First-principles data

At the r²SCAN level, the tetragonal Ba$_{2}$TaS$_{2}$Se$_{2}$(100) surface (space group I4/mmm, #139) (11.9 Å slab) shows a near-Fermi-level density of states (DOS, window half-width ≈ 0.2 eV) of 0.420 states/eV per atom.
At the r²SCAN level, the hexagonal Zr$_{2}$V$_{3}$Ir(10-10) surface (space group P6$_{3}$/mmc, #194) (8.9 Å slab) shows a near-Fermi-level density of states (DOS, window half-width ≈ 0.2 eV) of 1.178 states/eV per atom.
At the optB88-vdW level, the (100) surface of Ag8Sn3 (space group C2/m) (13.6 Å film) shows a near-Fermi-level density of states (DOS, window half-width ≈ 0.2 eV) of 0.311 states/eV per atom.
According to HSE06, cubic ScIrCoIn (space group F-43m, #216) has a near-Fermi-level density of states (DOS, window half-width ≈ 0.2 eV) of 0.149 states/eV per atom.
At the r²SCAN level, a thin film exposing the (110) face of GdCu$_{2}$In (thickness of about 9 Å, with substitution of the outermost Gd by Lu) (remark: doubtful: this method may have relaxed the cell to another structure than the given one) shows a near-Fermi-level density of states (DOS, window half-width ≈ 0.2 eV) of 0.472 states/eV per atom and a degree of spin polarisation around E$_{F}$ of -15.05 %.
According to HSE06, tetragonal Ca$_{4}$Mg (space group P-42$_{1}$c, #114) has a near-Fermi-level density of states (DOS, window half-width ≈ 0.2 eV) of 0.865 states/eV per atom.
At the r²SCAN level, the (110) surface of TiAgZnIn (space group P4mm) (8.4 Å film) shows a near-Fermi-level density of states (DOS, window half-width ≈ 0.2 eV) of 0.659 states/eV per atom.
According to HSE06, tetragonal TmMn$_{2}$Ge$_{2}$ (space group I4/mmm, #139) has a near-Fermi-level density of states (DOS, window half-width ≈ 0.2 eV) of 0.353 states/eV per atom, a degree of spin polarisation around E$_{F}$ of -31.41 % and a maximum site-projected spin moment of 3.589 μB. Experiment gives it an ordered moment of 6.63 μB (polycrystal, for Tm, 2 K, neutron powder diffraction).